F3 Ta1 (C2/m, monoclinic) | r2SCAN+rVV10 | atomic volume 13.0 Å^3/atom
B4 Li1 O10 Sc1 Sr2 (P2$_1$/c, monoclinic) | DFT (r2SCAN) | atomic volume 11.1 Å^3/atom; vs experimental value: volume 11.08 Å³/atom (diffraction)
Bi2 Ca1 Hf1 O4 Y2 (Amm2, orthorhombic) | DFT (r2SCAN) | atomic volume 19.5 Å^3/atom
Hf3CN (R3m) | DFT (PBEsol) | atomic volume 14.1 Å^3/atom